At the r2SCAN meta-GGA level, VCr2GeB4 (#47) shows a mean atomic volume of 8.8 Å^3/atom.

According to DFT (PBE), NaCuCl2 (#166) has a mean atomic volume of 28.2 Å^3/atom.

According to DFT (PBEsol), AgCoS2 (#166) has a mean atomic volume of 16.5 Å^3/atom.

At the r2SCAN meta-GGA level, Ga2S3 (C2/m) shows a mean atomic volume of 19.5 Å^3/atom. In the lab, Ga2S3 (Cc) shows a volume of 21.34 Å³/atom (294 K, diffraction).

At the r2SCAN meta-GGA level, RbFe2(PO4)2 (#82) shows a mean atomic volume of 18.3 Å^3/atom.

According to r2SCAN meta-GGA, TiMn6Ga2Ge4 (#191) has a mean atomic volume of 14.0 Å^3/atom.

At the DFT (PBE) level, barium fluosilicate (#166) shows a mean atomic volume of 13.7 Å^3/atom. When it is measured, the volume is 13.08 Å³/atom (diffraction).

According to r2SCAN meta-GGA, CsPO3 (Pbcm) has a mean atomic volume of 20.9 Å^3/atom.